MnPuGe (No. 194) | r2SCAN meta-GGA | net magnetic moment 0.46 μB per atom
HfTiO4 (Cmmm) | r2SCAN meta-GGA | net magnetic moment 0.00 μB per atom
VTi2O5 (No. 63) | r2SCAN meta-GGA | net magnetic moment 0.00 μB per atom
M-type TaGdO4 | HSE06 hybrid DFT (remark: the magnetic order is undecided) | net magnetic moment 0.00 μB per atom [lab value: saturation moment per atom = 1.147 μB (powder, saturating magnetisation at 2 K and 9 T)]
Li3SbS4 (Pmn21) | HSE06+D3 | net magnetic moment 0.00 μB per atom
Sn7Fe8La8Ca8SbO48 (No. 1) | r2SCAN+U (remark: the magnetic order is undecided) | net magnetic moment 0.01 μB per atom
Ba8In6O17 (C2/m) | r2SCAN meta-GGA | net magnetic moment 0.00 μB per atom
Os2Ti3 (No. 123) | r2SCAN meta-GGA | net magnetic moment 0.04 μB per atom
SnMnCaO4 (No. 26) | r2SCAN+U | net magnetic moment 0.00 μB per atom
LiVP4O12·6H2O (P-1) | r2SCAN+rVV10 (remark: the magnetic order is undecided) | net magnetic moment 0.06 μB per atom
Pd5Dy2Li (No. 139) | r2SCAN meta-GGA (remark: 4f moments left out) | net magnetic moment 0.00 μB per atom
Pb31GeSe32 (No. 160) | DFT-LDA | net magnetic moment 0.00 μB per atom
Cd2KSb2 (No. 129) | r2SCAN+rVV10 | net magnetic moment 0.00 μB per atom
Bi(TeO3)I (P21/c) | HSE06+D3 | net magnetic moment 0.00 μB per atom
HgAcCsTe3 (No. 63) | r2SCAN+rVV10 | net magnetic moment 0.00 μB per atom
Al2BaTe4 (No. 125) | r2SCAN+rVV10 | net magnetic moment 0.00 μB per atom